| formula | symmetry | case | method | remark | result | lab value |
|---|---|---|---|---|---|---|
| SrSnF6 | P312 | - | MS2 | doubtful: it includes the strain energy of another functional's geometry | ΔE$_{f}$ -3.01 eV/atom | - |
| NaScSSe | P3m1, #156 | - | DFT-PBEsol | - | lowest ω$_{opt}$(Γ) (< 0 if imaginary) 103.4 1/cm | - |
| elemental chlorine | Cmce, #64 | at 8 GPa | optB86b-vdW | - | lowest ω$_{opt}$(Γ) (< 0 if imaginary) 77.13 1/cm | - |
| Hf$_{3}$S$_{5}$Te | P31m, #157 | - | rSCAN | doubtful: it includes the strain energy of another functional's geometry | ΔE$_{f}$ -1.68 eV/atom | - |
| SrCaHgP$_{2}$ | Cmc2$_{1}$, #36 | - | PET-MAD-S 1.6 (machine-learned potential) | - | mean atomic volume 24.8 Å^3/atom | - |
| Ni$_{2}$CuAgC$_{8}$N$_{8}$ | Amm2, #38 | - | rVV10 | doubtful | mean atomic volume 15.9 Å^3/atom | - |
| SrPdAuSi$_{2}$ | I$\bar{4}$m2, #119 | +2.4% uniaxial strain along [110], other dimensions held | rev-vdW-DF2 | - | DOS within ~0.2 eV of E$_{F}$ 0.449 states/eV per atom; total energy per atom referenced to zero strain 4.082 meV/atom; longitudinal stress in uniaxial tension (+) or compression (−) 2.827 GPa | - |
| ordered Ba$_{0.5}$Ca$_{0.5}$Ag$_{2}$Sn$_{2}$ | Cmmm, #65 | - | MACE-MPA-0 (machine-learned potential) | - | ΔE$_{f}$ -0.34 eV/atom | - |
| AsAt$_{3}$ | R$\bar{3}$, #148 | - | DFT (LDA) | without LO-TO splitting | highest phonon wavenumber at q = 0 (without LO–TO splitting) 186 1/cm | - |
| ordered Hf$_{0.25}$Zr$_{0.25}$Ti$_{0.5}$Si | Pm, #6 | - | DFT-HSE06 | - | DOS within ~0.2 eV of E$_{F}$ 0.162 states/eV per atom | - |
| ordered Mg$_{0.25}$Zn$_{0.75}$S$_{0.5}$Se$_{0.5}$ | Pm, #6 | - | DFT-r2SCAN | without LO-TO splitting | highest phonon wavenumber at q = 0 (without LO–TO splitting) 350 1/cm | - |
| Ti$_{4}$ZnInN$_{2}$ | P$\bar{6}$m2, #187 | - | MACE-MPA-0 (machine-learned potential) | - | lowest ω$_{opt}$(Γ) (< 0 if imaginary) 69.98 1/cm | - |
| NbIrSn | F$\bar{4}$3m, #216 | - | DFT-PBEsol | - | bulk modulus 190 GPa | - |
| Y$_{2}$ZnAl | Imm2, #44 | - | WC | doubtful: it includes the strain energy of another functional's geometry | energy per atom referenced to the Fm$\bar{3}$m structure 71.53 meV/atom | - |
| GeAs$_{2}$Te$_{4}$ | R$\bar{3}$m, #166 | -1.2% uniaxial strain along [1-100] | r2SCAN+rVV10 | - | mean atomic volume 27.6 Å^3/atom | - |
| CdMnSe$_{2}$ | Pmm2, #25 | - | AK13 | not the ground state | directionally averaged hole effective mass (harmonic mean) 0.427 mₑ; maximum atom-resolved spin moment 4.549 μB | - |
| ordered Al$_{0.5}$Ga$_{0.5}$P$_{0.75}$As$_{0.25}$ | P3m1, #156 | - | DFT (LDA) | - | ΔE$_{f}$ -0.46 eV/atom | - |
| TiPdZnIn | F$\bar{4}$3m, #216 | - | PET-OMat-S (machine-learned potential) | - | bulk modulus 114 GPa | - |
| MgInGaTe$_{2}$S$_{2}$ | P1, #1 | - | PET-MAD-S 1.6 (machine-learned potential) | - | bulk modulus 33 GPa | - |
| CaBiN | Pmmn, #59 | - | DFT-r2SCAN | without LO-TO splitting | highest phonon wavenumber at q = 0 (without LO–TO splitting) 533 1/cm | - |
| A15 Ta$_{3}$Sn | - | -0.5% uniaxial strain along [111] | DFT-r2SCAN | - | DOS within ~0.2 eV of E$_{F}$ 1.116 states/eV per atom | - |
| β-Cu2HgI4 | I-42m | +3% uniaxial strain along [001] | RS-DDH | - | theoretical minimum direct energy gap 2.006 eV | Cu2HgI4 (I-42m): band gap = 1.96 eV (film, optical measurement) |
| Zr$_{2}$CN | Pmma, #51 | - | DFT-r2SCAN | - | mean atomic volume 12.5 Å^3/atom | - |
| BaCu$_{2}$Bi$_{2}$ | P4/nmm, #129 | - | DFT-PBEsol | without LO-TO splitting | highest phonon wavenumber at q = 0 (without LO–TO splitting) 161 1/cm | - |